## wurtzite BeO (P63mc)
DFT (PBEsol) results
G_Hill: 154.1 GPa
isotropic Young's modulus in the Voigt–Reuss–Hill (VRH) scheme: 373.8 GPa
relative energy E_rel (reference: P42/mnm structure): -19.12 meV atom⁻¹
Voigt-Reuss-Hill Poisson ratio ν_VRH: 0.213
v_L (polycrystal): 11.84 km s⁻¹
observed: shear modulus 168 GPa (isotropic average of measured elastic constants), Young's modulus 386 GPa (298 K), Poisson's ratio 0.26 (hexagonal, ceramic, 99.5% pure), longitudinal speed of sound 12.391 km/s (wurtzite, 298 K, Hill average of single-crystal elastic constants, ultrasonic pulse)

## tetragonal Sc₂TiZn (P4/mmm)
PET-MAD-S 1.6 (machine-learned potential) results
G_Hill: 41.55 GPa
isotropic Young's modulus in the Voigt–Reuss–Hill (VRH) scheme: 104.5 GPa
elastic stiffness constant C11: 124.5 GPa
elastic stiffness constant C12: 35.09 GPa
elastic stiffness constant C13: 56.80 GPa
elastic stiffness constant C33: 101.7 GPa